Formula  Symmetry  System  Method  Remark  Result  observed
Au₂NiSr  R3m  -  vdW-DF  doubtful: the average over energy may be far from the value at the Fermi level itself, and can even change the other way  density of states within about 0.4 eV of the Fermi level 0.611 states/eV per atom  -
CoNi3Se2S2  Cmm2  1 + 1 superlattice  DFT (PBEsol)  -  magnetic moment 0.18 μB/atom  -
TiCo2As2  P-3m1  -  DFT (r2SCAN)  -  volume 14.5 Å³/atom  -
CoGeLaP  P4/nmm  -  DFT (r2SCAN)  -  calculated band gap 0.00 eV  -
CdCrHf₂  P4/mmm  -  DFT (PBEsol)  -  calculated band gap 0.00 eV  -
VIr2  C2/m  -  PET-OMAD-S (machine-learned potential)  -  shear modulus (Hill average) 135.4 GPa; Young's modulus (Hill average) 354.5 GPa; highest zone-centre vibration of the computed cell 293.7 cm⁻¹; Poisson's ratio (Hill average) 0.309; longitudinal speed of sound in a polycrystal 5.254 km/s; transverse speed of sound in a polycrystal 2.761 km/s  -
W2IrPt  P2/m  2 + 2 superlattice  DFT (r2SCAN)  -  volume 15.1 Å³/atom  -
ordered TiTa₀.₅Nb₀.₅  Pmm2  1:1 superlattice  MACE-MPA-0 (machine-learned potential)  -  formation energy 0.06 eV/atom  -
Cd₂CoCu₃Mg₂  P4/mmm  2:2 superlattice  DFT (PBEsol)  doubtful: differences from other cells or methods may come from unequal k-meshes, smearings or other settings  magnetic moment 0.13 μB/atom  -
PbFCl-type lanthanum fluoride selenide  P4/nmm  -  hybrid DFT (HSE06)  -  density 6.396 g/cm³; mean distance to the nearest neighbour 2.758 Å; lattice constant a 4.134 Å; lattice constant c 7.195 Å; mean distance from Se to its 13 nearest neighbours 3.303 Å  a = 4.138, c = 7.152 Å (X-ray diffraction)
LaYScGaC  Pmm2  2 + 2 superlattice  PET-OMAD-S (machine-learned potential)  -  volume 21.9 Å³/atom  -
ordered Ba₀.₅Ca₀.₅CuAs₀.₅Sb₀.₅  Pmma  1:1 superlattice  DFT (r2SCAN)  -  formation energy -0.82 eV/atom  -